GaAlS3 (C2/m) by r²SCAN -> theoretical band gap 1.23 eV
Li$_6$SbAs (Amm2, orthorhombic) by rev-vdW-DF2 -> mean electron effective mass 0.27 m_e
AlInN$_2$ (I$\bar{4}$2d, tetragonal), (110) face, 8.4 Å thin film by PBE0@PBE -> theoretical band gap 2.58 eV; vs observed: Al0.5In0.5N (alloy, wurtzite, P63mc): optical gap = 2.56 eV (film, sputtered on sapphire, degenerate n-type 10^20-10^21 cm-3, Burstein-Moss shifted)
Al$_4$GaSb$_5$ (Imm2, orthorhombic), (100) face, 8.7 Å thin film by vdW-DF2 -> electron affinity 3.90 eV
In$_2$SeS (P$\bar{6}$m2, hexagonal), +0.8% biaxial strain in the (0001) plane by HSE06 -> theoretical widest gap near the Fermi level 1.199 eV, theoretical gap between filled and empty levels 1.199 eV
MoSeTe (P21/m), sheet, 1 layer by PBE -> work function 4.70 eV
NaPH$_6$ (R$\bar{3}$m, rhombohedral) by PBE -> theoretical band gap 0.41 eV
In2AlP2As (P3m1), (11-20) surface, 8.3 Å film by PBE0@PBE -> theoretical band gap 2.69 eV
PbTe (Fm-3m), (110) surface, 4.5 Å film by PBE (remark: doubtful: it includes the strain energy of another functional's geometry) -> surface energy 0.16 J/m2
Cd$_3$MgS$_4$ (P2$_1$/m, monoclinic), P$_{\mathrm{S}}$ defect (next to 6 Cd), 1/16 substitution by MACE-MPA-0 (machine-learned potential) -> substitution energy 1.65 eV
Pb$_3$Br$_4$Cl$_2$, two-dimensional crystal by HSE06 -> theoretical band gap 3.75 eV
ZnMgGe$_2$O$_6$ (R3, rhombohedral) by PBE -> theoretical band gap 2.75 eV
1T-HfSe$_2$ (P$\bar{3}$m1, trigonal), two-dimensional crystal, 4 layers thick by LDA (remark: doubtful: the gap is so narrow that the bands may be crossed or inverted) -> theoretical band gap 0.14 eV; vs observed: bulk HfSe2 (CdI2 type, P-3m1): band gap = 1.13 eV (indirect, optical absorption)
Pd$_3$Co$_5$N$_2$ (I4/mmm, tetragonal) by PET-OMat-S (machine-learned potential) (remark: doubtful: the cell and its end members may not have kept one structure) -> energy of mixing from Co4N and Pd4N in the Pm-3m structure -60.56 meV/atom
NiTiSi (P4/nmm, tetragonal) by PBE -> volume 13.5 Å³/atom; vs observed: NiTiSi (Pnma): volume = 13.19 Å³/atom (diffraction)
cubic perovskite NbCsO$_3$ by rSCAN -> theoretical band gap 1.69 eV
In$_4$Au (C2/m, monoclinic) by PET-OMat-S (machine-learned potential) (remark: without LO-TO splitting) -> highest zone-center phonon frequency 130 cm-1
fcc In, (001) face, 14.4 Å thin film by PBE -> density of states within about 0.2 eV of the Fermi level 0.424 states/eV per atom
MnLaSi$_2$ (Cmcm, orthorhombic) by PBE -> lattice constant a 4.159 Å, lattice constant b 17.72 Å, lattice constant c 4.028 Å, density 5.595 g/cm³, mean distance to the nearest neighbour 2.565 Å, shortest distance between two atoms 2.371 Å; vs observed: a = 4.191, b = 17.68, c = 4.073 Å (293 K, diffraction, on the paper's own axes)
WGeSi (I4mm, tetragonal), Ga$_{\mathrm{Ge}}$ defect, 1/9 substitution by rev-vdW-DF2 (remark: doubtful: it includes the strain energy of another functional's geometry) -> substitution energy -0.36 eV
AlCd (R$\bar{3}$m, rhombohedral), (10$\bar{1}$0) face, 4.3 Å thin film by PBEsol+D3(BJ) (remark: doubtful) -> density of states within about 0.2 eV of the Fermi level 0.458 states/eV per atom
Al$_3$Rh (P4/mmm, tetragonal), Au$_{\mathrm{Rh}}$ defect, 1/8 substitution by PBE -> substitution energy 1.43 eV
NbScS$_4$ (P2/m, monoclinic), two-dimensional crystal, layer number N = 1 by PBE+D3(BJ) -> mean distance to the nearest neighbour 2.463 Å, height between the outermost atoms 2.916 Å, lattice constant a 3.497 Å, lattice constant b 6.142 Å
BeCl$_2$ (P$\bar{3}$m1, trigonal), two-dimensional crystal, 2 layers thick by PET-OMat-S+D3(BJ) (machine-learned potential) -> cleavage energy 0.23 J/m2
BiLiO$_3$ (R$\bar{3}$, rhombohedral) by SevenNet-l3i5 (machine-learned potential) -> shear modulus (Hill average) 16.65 GPa, Young's modulus (Hill average) 45.93 GPa, elastic constant C11 154.6 GPa, elastic constant C12 73.39 GPa, elastic constant C13 22.73 GPa, elastic constant C33 78.64 GPa
beta-InSe, In$_{\mathrm{Se}}^{0}$ defect, indium-rich, 32 atoms/cell by PBE+D3 (remark: doubtful: it includes the strain energy of another functional's geometry) -> formation energy 1.52 eV
CoPtGeSi (Pmn21), (100) surface, 3.5 Å film by PW91 (remark: doubtful: it includes the strain energy of another functional's geometry) -> surface energy 1.35 J/m2
Ni$_2$PtPdCo$_2$Fe$_2$ (R3m, rhombohedral) by PBE -> lattice constant a 2.640 Å, lattice constant c 50.12 Å, density 10.68 g/cm³, mean distance to the nearest neighbour 2.525 Å, mean distance from Ni to its 12 nearest neighbours 2.608 Å
IrTiSi$_2$ (Pmc2$_1$, orthorhombic), V$_{\mathrm{Ti}}^{0}$ defect, calculated in a cell of 32 atoms by PBEsol -> density of states within about 0.4 eV of the Fermi level 0.541 states/eV per atom
PdAuIn8 (C222) by PBE -> formation energy -0.16 eV/atom
L12 FeNi$_3$, (111) face, 8.1 Å thin film by MACE-MPA-0 (machine-learned potential) -> surface energy 2.30 J/m2
SnGe$_2$Si$_5$ (R3m, rhombohedral), In$_{\mathrm{Sn}}$ defect, 1/4 substitution by PBE (remark: doubtful: the moment doesn't fit the electron count, so bands are partly filled on this k-mesh) -> theoretical gap between filled and empty levels 0.000 eV